Computed values

Within SevenNet-0 (machine-learned potential), Sr2TiNbO6 [P4/mmm] is found to have a volume of 13.0 Å³ per atom.
indium aluminum oxide (InAlO3) [No. 160] (uniaxial [0001] strain of +1.6%) was studied in GGA-PBE (remark: without LO-TO splitting), where its top optical phonon equals 612 cm⁻¹.
Within GGA-PBEsol, KCrP2O7 [No. 5] (in the unit cell of KCrAs2O7) is found to have a net moment of 0.27 μB per atom.
Within GGA-PBE, Ag2AlGaSe4 [Aem2] is found to have a density of 5.059 g/cm³, a mean distance to the nearest neighbour of 2.458 Å, a lattice constant a of 8.479 Å, a lattice constant b of 8.375 Å and a lattice constant c of 11.62 Å.
potassium niobium hydride (KNbH3) [No. 221] (biaxial ε∥ = +2%, (111) plane) was studied in PET-OMAD-S (machine-learned potential), where its energy relative to the unstrained cell equals 1.908 meV/atom and its mean in-plane stress, positive in tension equals 1.567 GPa.
Within RPBE, hafnium niobium vanadium oxide (HfNbV2O8) [No. 12] is found to have a computed band gap of 0.00 eV.
GeSi3 [No. 156] (biaxial ε∥ = -1%, (10-10) plane) was studied in PET-OMat-S (machine-learned potential), where its volume equals 20.8 Å³ per atom.
Within PBEsol+D3(BJ), zinc-blende SiC is found to have a computed band gap of 1.24 eV. In experiments on it, the band gap is 2.39 eV (3C).
t-ZrO2 was studied in PBE+SOC, where its computed band gap equals 4.05 eV. Experimentally, it has a band gap of 5.8 eV (tetragonal).
MnSiCO [No. 8] (biaxial ε∥ = +0.75%, (001) plane) was studied in revTPSS, where its mean electron mass equals 1.21 electron masses.
Sb4AlGaN6 [Cm] was studied in GGA-PBE, where its volume equals 19.8 Å³ per atom.
Within GGA-PBEsol, scandium aluminum nitride (Sc5AlN6) [No. 12] is found to have an energy of formation of -1.92 eV per atom.
zinc telluride (ZnTe) [No. 216] was studied in GGA-PBE, where its volume equals 29.5 Å³ per atom. Experimentally, it has a volume of 28.08 Å³/atom (diffraction).
CdFeOS [No. 160] was studied in LDA (remark: doubtful: it includes the strain energy of another functional's geometry), where its energy of formation equals -0.62 eV per atom.
Within r²SCAN, scandium aluminum nitride (Sc4AlN5) [No. 139] is found to have a volume of 10.9 Å³ per atom.
Within GGA-PBEsol, IrSi [F-43m] (at 12 GPa) is found to have a volume of 17.4 Å³ per atom. In the lab, IrSi (Pnma) at ambient pressure shows a volume of 13.99 Å³/atom (diffraction).
Within GGA-PBE, Zn2SeTe [No. 156] (remark: doubtful: it includes the strain energy of another functional's geometry) is found to have an energy relative to the P-4m2 structure of 9.77 meV/atom.
Cd4SSeTe2 [No. 6] (external pressure of 1.5 GPa) was studied in GGA-PBE (remark: doubtful), where its hole mass (harmonic mean over directions) equals 0.451 m_e.
A free-standing 2D crystal of niobium oxide (NbO2) (uniaxial strain of -0.8% parallel to the shortest primitive vector) was studied in GGA-PBEsol, where its height between the outermost atoms equals 2.341 Å.
Within GGA-PBE, SnGeO4 [No. 14] is found to have an energy of formation of -1.60 eV per atom.
beta-Si3N4 [No. 176] (biaxial ε∥ = -0.8%, (10-10) plane) was studied in MACE-MPA-0 (machine-learned potential), where its volume equals 10.5 Å³ per atom. Experiment gives unstrained Si3N4 (P63/m) a volume of 10.39 Å³/atom (200 K, diffraction).
In2Ge2O5 [No. 164] (in the unit cell of Sc2Ge2O5) was studied in r2SCAN+rVV10, where its computed smallest direct gap equals 0.855 eV.
Within HSE06, a free-standing 2D crystal of magnesium zinc chloride (MgZnCl4) is found to have a computed smallest direct gap of 6.531 eV.
Cd4Hg2SSe5 [No. 156] (uniaxial ε_[0001] = +1%, ε⊥ = 0) was studied in LDA, where its energy relative to the unstrained cell equals 0.670 meV/atom and its uniaxial stress, positive in tension equals 0.939 GPa.
Ru2Ir [Immm] was studied in GGA-PBE, where its volume equals 14.0 Å³ per atom.
Within PET-OMAD-S+D3(BJ) (machine-learned potential), Sc2GaAlN4 [P3m1] (-3% biaxial strain in the (0001) plane) is found to have an energy relative to the unstrained cell of 18.34 meV/atom and a mean in-plane stress, positive in tension of -8.536 GPa.
strontium tin oxide (SrSnO3) [No. 221] (in the unit cell of SrTiO3) was studied in SCAN, where its lowest optical phonon at the zone centre (negative if imaginary) equals 148.7 cm⁻¹.
Within HSE06, a free-standing 2D crystal of GeSe (uniaxially strained in-plane by -2%, normal to a shortest lattice vector) is found to have an electron affinity of 3.23 eV.
Within r²SCAN, lanthanum scandium aluminum oxide (LaScAl2O6) [No. 225] is found to have a volume of 10.2 Å³ per atom.
Within WC, B2 YCu is found to have a density of states within about 0.2 eV of the Fermi level of 0.580 states/eV per atom and a mean Fermi velocity of 5.843 10⁵ m/s.
Within GGA-PBE, barium zirconium tin oxide (Ba3ZrSn2O9) [No. 123] (+2.4% biaxial strain in (001), no Poisson relaxation) is found to have a mean electron mass of 0.21 electron masses.
Na4Br3Cl [Pm-3m] (at 1 GPa) was studied in LDA, where its hole mass (harmonic mean over directions) equals 0.936 m_e.